Computed values

We ran MACE-MPA-0 (machine-learned potential) on Na substituting for Sr in Sr2AgAuO4 [C2/m] (1 in 6) and found that its ΔE_sub is 3.2 eV.

When the (100) facet of FePt₂Ga [I4/mmm, tetragonal] (3.9 Å thick film) is calculated with HSE06 (remark: doubtful: the cells may be in different spin or electronic states, so their differences needn't come from the stated change), the electron spin polarization in an energy window around EF is -6.84 % and the maximum atom-resolved spin moment is 3.544 Bohr magnetons.

When the point defect Cu_{Rh}⁰ (11-fold site) in CuRh₂Sn₂ [Pmma, orthorhombic] (30-atom host supercell) is calculated with HSE06, the mean density of states in a window of roughly ±0.4 eV centred on EF is 0.322 states/eV per atom.

We ran rMS-RPBEl on the (100) facet of BaZn₂AlSn [I4mm, tetragonal] (4.6 Å thick film) (remark: doubtful: it includes the strain energy of another functional's geometry) and found that its surface energy per unit area is 0.7 J/m².

When the point defect P_{Se} in ordered W₀.₅Mo₀.₅S₁.₅Se₀.₅ [P-3m1, trigonal] (substituted fraction x = 1/6) is calculated with rVV10 (remark: doubtful), the theoretical largest energy gap near the Fermi level is 0.530 eV.

We ran r2SCAN on the (11-20) surface of LaCu2InO4 [P-3m1] (9.0 Å film) and found that its VBM depth below vacuum is 4.0 eV.

We ran r2SCAN+SOC on AgAuCuSn [P2₁/m, monoclinic] (remark: doubtful: it includes the strain energy of another functional's geometry) and found that its formation enthalpy is 0.0 eV per atom.

When ilmenite nickel titanium trioxide [R-3, rhombohedral] is calculated with r2SCAN+rVV10 (remark: not the ground state), the maximum atom-resolved spin moment is 1.668 Bohr magnetons. In experiments on it, the ordered moment is 2.25 μB (for Ni).

When SrNi₂Mg₃ [P6/mmm, hexagonal] is calculated with r2SCAN, the a is 5.990 Å, the c-axis lattice parameter is 3.974 Å, the ρ_calc is 3.738 g/cm^3, the average distance from each atom to its closest neighbor is 2.771 Å and the average bond length from Mg to its 8 closest atoms is 2.814 Å.

We ran r2SCAN on Na substituting for Ba in Ba3GeO5 [P-43m] (1 in 12) and found that its net spin magnetic moment per cell is 1 Bohr magnetons and its maximum atom-resolved spin moment is 0.306 Bohr magnetons.

We ran optB86b-vdW on the (110) facet of Pd₅Al₆ [C2/m, monoclinic] (11.0 Å thick film) and found that its mean density of states in a window of roughly ±0.2 eV centred on EF is 0.459 states/eV per atom.

When the (100) facet of Ba₂CaS₃ [Immm, orthorhombic] (6.4 Å thick film) is calculated with PBEsol, the surface energy per unit area is 0.8 J/m².

We ran BEEF-vdW on the (010) facet of La₆Ru₂Zn [C2/m, monoclinic] (10.5 Å thick film) and found that its electron work function is 3.1 eV.

We ran HSE06 on the (001) facet of Hf₂NiGe₂ [C2/m, monoclinic] (8.5 Å thick film) and found that its electron work function is 3.9 eV.

When the point defect Au_{Pd} (site 2 of 2) in NaPd₃Ge₂ [Imma, orthorhombic] (substituted fraction x = 1/18) is calculated with HSE03, the mean density of states in a window of roughly ±0.4 eV centred on EF is 0.189 states/eV per atom.

We ran r2SCAN+D3(BJ)-ATM+SOC on the (001) facet of KICl₂ (potassium iododichloride) [C2/c, monoclinic] (13.0 Å thick film) and found that its theoretical smallest valence-to-conduction band gap at the same k-point is 2.648 eV.

We ran vdW-DF2 on the (010) facet of PbSnSSe [Cm, monoclinic] (12.6 Å thick film) and found that its theoretical energy band gap is 1.2 eV.

When the point defect Va_{Au}⁰ in Ti₃Rh₄Au [R-3m, rhombohedral] (32-atom supercell, referenced to the pure elements) is calculated with r2SCAN+SOC (remark: doubtful: it includes the strain energy of another functional's geometry), the E_form is 1.6 eV.

We ran HSE06 on the point defect Mg_{Ag} in 2H-silver nickel oxide [P6₃/mmc, hexagonal] (substituted fraction x = 1/8) (remark: doubtful: it includes the strain energy of another functional's geometry) and found that its ΔE_sub is -3.5 eV.

We ran HSE06+D3(BJ) on a neutral S vacancy (site 5 of 5) in Pt5S5Se4Te [P3m1] (45-atom cell) and found that its mean density of states in a window of roughly ±0.4 eV centred on EF is 0.182 states/eV per atom.

When the (010) facet of ZrCuGa [Pnma, orthorhombic] (6.2 Å thick film) is calculated with GAM, the electron work function is 4.2 eV.

We ran r2SCAN on the (001) facet of TaPt [Pmma, orthorhombic] (19.9 Å thick film) and found that its average distance from each atom to its closest neighbor is 2.766 Å, its film thickness measured between the outermost atomic centers is 17.92 Å and its closest atom–atom distance is 2.724 Å.

We ran HSE06 on Mg₆LaCu₂ [P4/mmm, tetragonal] (remark: doubtful: it includes the strain energy of another functional's geometry) and found that its formation enthalpy is -0.1 eV per atom.

When a sheet of NbReS4 [P-1] (1 layer) is calculated with r2SCAN+D3(BJ), the VBM depth below vacuum is 6.1 eV.